When LuRbSe₂ in P6₃/mmc, hexagonal is calculated with r²SCAN+rVV10, the formation energy from the elements is -2.0 eV atom⁻¹.

When Ac₂N₂O₂Ti in Imm2, orthorhombic is calculated with r²SCANh, the magnetization M is 0.0 μ_B/atom.

We ran PBE on CDP in P2₁, monoclinic and found that its volume per atom is 16 Å³/atom. Experiment gives it a volume of 14.64 Å³/atom (diffraction).

We ran r²SCAN, harmonic on boric oxide-II and found that its lowest optical phonon frequency ω_opt(Γ) in r2SCAN (< 0 if imaginary) is 289 cm-1, its highest Γ-point phonon frequency without LO-TO splitting (r2SCAN) is 1257 cm-1, its softest cell-doubling zone-boundary phonon in r2SCAN (imaginary frequencies given as negative) is 126 cm-1, its max. imag. phonon freq. (r2SCAN, listed as negative, 0 if none) is 0 cm-1, its ω_max (r2SCAN) is 1537 cm-1 and its mode-averaged phonon frequency ω_avg from the r2SCAN meta-GGA is 726 cm-1.

We ran r²SCAN+U on CoLa₂O₄ in I4/mmm, tetragonal and found that its volume per atom is 15 Å³/atom. As measured, CoLa2O4 (Cmce) has a volume of 13.50 Å³/atom (diffraction).

When Ni5VO8 in F-43m is calculated with r²SCAN+U, the volume per atom is 10 Å³/atom.

When BF₆H₂K in C2, monoclinic is calculated with PBE, the magnetization M is 0.0 μ_B/atom.

We ran HSE06 on La₂OSe₂ in P3̄m1, trigonal and found that its theoretical VBM–CBM gap is 2.6 eV.

When As₂SrZr in R3̄m, rhombohedral is calculated with HSE06, the theoretical VBM–CBM gap is 0.0 eV.

When AgAlMg₂S₄ in Pmn2₁, orthorhombic is calculated with r²SCAN, the magnetization M is 0.0 μ_B/atom.

We ran r²SCAN on Ir₄KP₂Zn₂ in P4/mmm, tetragonal and found that its formation energy from the elements is -0.5 eV atom⁻¹.

When CrF₆MnNa in P4₂nm, tetragonal is calculated with a test of r²SCAN+U's magnetic order (no splitting calculated), the mean altermagnetic spin-splitting energy calculated with the HSE06 hybrid functional is 0.000 eV.

We ran PBE on aluminum trifluoride in Cmmm, orthorhombic (compare: structure) and found that its DFT-PBE atomic volume is 12.96 Å³/atom and its PBE formation energy is -3.490 eV atom⁻¹. In experiments on AlF3 (R-3c), the volume is 10.90 Å³/atom (diffraction). In experiments on AlF3 (hexagonal, R-3c), the formation enthalpy is -1510.4 kJ/mol, or -3.9136 eV/atom (298 K).

We ran r²SCAN+rVV10 on triclinic K₂Mo₄O₁₃ and found that its bulk modulus B is 37 GPa.

When AsCsMn in P4/nmm, tetragonal is calculated with PBE, the formation energy from the elements is -0.4 eV atom⁻¹.

When Cs₃O₄Pa in Pmmm, orthorhombic is calculated with r²SCAN, the formation energy from the elements is -2.5 eV atom⁻¹.

We ran r²SCAN+rVV10 on zirconyl fluoride in P4/mmm, tetragonal and found that its volume per atom is 17 Å³/atom.

When Am3Ga4Al5 in P4/mmm is calculated with PBE, the formation energy from the elements is -0.4 eV atom⁻¹.

When MnSbO4 in I41md is calculated with r²SCAN+U, the maximum spin polarization of the current over all directions is 0.0 %, the max. AM spin splitting is 0.00 eV, the average altermagnetic spin splitting is 0.000 eV and the altermagnetic (AM) stabilisation energy ΔE = min(E_non-AM) − min(EAM) is -49.4 meV per magnetic atom.

We ran r²SCAN on La5Rh3In2 in I213 and found that its magnetization M is 0.0 μ_B/atom.

We ran r²SCAN on Fe₂N₄NiW in I4̄2m, tetragonal and found that its r²SCAN-calculated μ_0M_s is 0.00 T.

When Cr3Si-type NiV₃ is calculated with r²SCAN, the density ρ is 7.03 g/cm3, the signed distance to the hull of all other phases (positive above) is -50 meV atom⁻¹, the cohesive energy is 4.84 eV atom⁻¹ and the density of states at the Fermi level is 0.97 per eV per atom.

When LiSrAlF6 in F-43m is calculated with the Bethe-Salpeter equation (on r²SCAN's bands), the Bethe-Salpeter binding energy Eb of the first singlet exciton is 1.731 eV, the first bright exciton energy above S1 is 539 meV, the total oscillator strength of the lowest bright exciton is 17.86 per nm³, the first bright exciton's oscillator strength in its most strongly absorbed polarisation is 17.9 per nm³ and the exciton singlet–triplet splitting is 263.5 meV.

We ran r²SCAN+U on vanadyl difluoride in Cc, monoclinic and found that its theoretical Eg^dir is 1.99 eV.

When palladium(II) fluoride in Cmmm, orthorhombic is calculated with r²SCAN, the magnetization M is 0.0 μ_B/atom.

We ran G0W0 from r²SCAN, before the exciton on B₃Ga₂O₂₀P₅ in P1, triclinic and found that its one-shot GW bandgap before subtracting the exciton binding energy is 9.49 eV.

When Y₃CHSe₂ in P6₃/mmc, hexagonal is calculated with r²SCAN, the volume per atom is 19 Å³/atom.

When CH₃SeCl₃ in P1̄, triclinic is calculated with r²SCAN+D4, the density ρ is 2.31 g/cm3 and the signed distance to the hull of all other phases (positive above) is 113 meV atom⁻¹.

We ran r²SCAN+rVV10 on Cl₂FMo in C2/m, monoclinic and found that its theoretical VBM–CBM gap is 2.2 eV.

When RbS₄TbZn₂ in P3̄m1, trigonal is calculated with HSE06 (remark: 4f levels left out), the theoretical Eg^dir is 3.16 eV.

When Al₂Sn₂Sr in P3̄m1, trigonal is calculated with r²SCAN, the density ρ is 4.48 g/cm3, the signed distance to the hull of all other phases (positive above) is 38 meV atom⁻¹, the cohesive energy is 3.42 eV atom⁻¹ and the density of states at the Fermi level is 0.13 per eV per atom.

When Lu₂Ni₃ in Cmce, orthorhombic is calculated with r²SCAN, the volume per atom is 16 Å³/atom.